yttrium(III) bromide [P6₃/m, #176], same cell size and shape as CeBr₃; MS0; reciprocal of the direction-averaged inverse hole effective mass: 1.893 m₀
CoNi₃ [I4/mmm, #139]; LDA (remark: without LO-TO splitting); highest phonon wavenumber at q = 0 (without LO–TO splitting): 300 cm⁻¹
Ba₂ZrTiN₄ [P4mm, #99]; r²SCAN; calculated bandgap: 1.19 eV
TaMn2Ga [P4/mmm]; GGA-PBEsol; DOS within ~0.2 eV of EF: 0.630 states/eV per atom; mean Fermi velocity ⟨vF⟩: 2.622 10⁵ m/s; DOS spin polarization near EF: -64.33 %; maximum site-projected spin moment: 1.291 Bohr magnetons
Co3Ni2 [P4/mmm], +2.25% biaxial strain in the (110) plane, other dimensions held; HSE; DOS within ~0.2 eV of EF: 0.440 states/eV per atom; DOS spin polarization near EF: -51.30 %; maximum site-projected spin moment: 2.151 Bohr magnetons
bismuth monotelluride [P6₃/mmc, #194]; rSCAN; mean Fermi velocity ⟨vF⟩: 4.684 10⁵ m/s
NiCoSe3 [Cmc21]; mBEEF (remark: doubtful: it includes the strain energy of another functional's geometry); formation energy: -0.17 eV atom⁻¹
Sc₃HfAg₄ [P4/mmm, #123]; r²SCAN; density: 7.802 g cm⁻³; mean nearest-neighbor separation: 2.947 Å; unit-cell edge length a: 3.388 Å; c lattice constant: 13.81 Å; avg. NN distance at the Ag site (8 neighbors): 2.953 Å
Ba₃SrTi₄O₁₀ [I4/mmm, #139]; r²SCAN; magnetic moment: 0.04 Bohr magnetons per atom
SrPbHf₂O₆ [Pmma, #51], Pmma site ordering, fraction of unlike pairs = 33%; GGA-PBEsol; atomic volume: 13.6 Å^3/atom
La₃B₂C₂As₂ [C2/m, #12]; HSE; calculated bandgap: 0.00 eV
ZrSPo [Pnma, #62], uniaxially strained by +1% along [100]; LDA; calculated bandgap: 0.00 eV
Nb₃MnFe₂ [P4/mmm, #123]; PET-OMat-S (machine-learned potential); frequency of the lowest Γ-point optical mode (negative values denote imaginary frequencies): 87.46 cm⁻¹
CuAgC₄N₆ [Amm2, #38], +2% (001) biaxial strain; PET-OMat-S (machine-learned potential) (remark: doubtful: it relaxed to a cell whose proportions differ from the given one's by over 8%); strain energy: 1.039 meV atom⁻¹; mean in-plane stress σ∥ (positive = tensile): 0.447 GPa
magnesium acetylide [P4₂/mnm, #136], +0.75% (110) biaxial strain; mTASK; calculated Eg^dir: 3.965 eV
SnPtS₄ [Imma, #74]; SCAN; electron band mass: 0.45 m₀
FePt₂Ga [I4/mmm, #139], ε = +2% along [001], all other strain components zero; WC; DOS within ~0.2 eV of EF: 0.690 states/eV per atom; mean Fermi velocity ⟨vF⟩: 3.450 10⁵ m/s; DOS spin polarization near EF: -62.04 %; maximum site-projected spin moment: 2.878 Bohr magnetons; strain energy: 4.616 meV atom⁻¹; applied uniaxial stress (σ > 0 for tension): 5.501 GPa
L10 VRh, at 9 GPa; rMS-RPBEl; atomic volume: 13.0 Å^3/atom [experiment: VRh (P4/mmm) at ambient pressure: volume 13.58 Å³/atom (diffraction)]
C₄H₉PO₄S [Pc, #7]; LDA; calculated Eg^dir: 4.046 eV
TaW₃SSe₇ [P3m1, #156], uniaxially strained by -1% along [112̄0]; GFN1-xTB (tight binding); DOS within ~0.4 eV of EF: 0.328 states/eV per atom; strain energy: 0.754 meV atom⁻¹; applied uniaxial stress (σ > 0 for tension): -1.413 GPa
In₅GeS₄ [I4/m, #87], same cell size and shape as Sc₅GeS₄; GGA-PBEsol; DOS within ~0.2 eV of EF: 0.239 states/eV per atom
Ta₂Mo₂CN₃ [P3m1, #156], uniaxially strained by +0.5% along [0001]; r²SCAN; DOS within ~0.2 eV of EF: 0.311 states/eV per atom; strain energy: 0.535 meV atom⁻¹; applied uniaxial stress (σ > 0 for tension): 3.485 GPa
TiMoPd4 [C2/m]; GGA-PBEsol; θD^el: 399.2 K
MnFe₆ [C2/m, #12]; N12 (remark: not the ground state); magnetic moment: 0.53 Bohr magnetons per atom